Task: estimate the MS2 result for rhombohedral manganese bismuth telluride (R-3m).
Answer: lattice constant a 4.286 Å and unit-cell parameter c 41.219 Å
In experiments on Bi2MnTe4 (R-3m), a = 4.324, c = 40.888 Å (295 K, X-ray powder diffraction).

Q: What does PBE0 give for BaHgSe2 (Pmc21)?
A: The lattice constant a is 4.398 Å, the lattice parameter b is 15.059 Å and the unit-cell parameter c is 7.690 Å.
Measurements on it find a = 4.358, b = 14.881, c = 7.59 Å (153 K, diffraction, on the paper's own axes).

Q: What does rVV10 give for monoclinic Na2In2GeS6 (Cc)?
A: The lattice constant a is 12.326 Å, the lattice parameter b is 7.782 Å, the unit-cell parameter c is 12.463 Å and the unit-cell angle β is 109.51 °.
When Na2In2GeS6 (Cc) is measured, a = 12.165, b = 7.821, c = 12.236 Å (single crystal, 293 K, single-crystal X-ray diffraction, on the paper's own axes).

Task: estimate the HSE06+D3 result for LiYbW2O8 (P2/c).
Answer: lattice constant a 4.924 Å, lattice parameter b 5.808 Å, unit-cell parameter c 10.753 Å and unit-cell angle β 114.58 °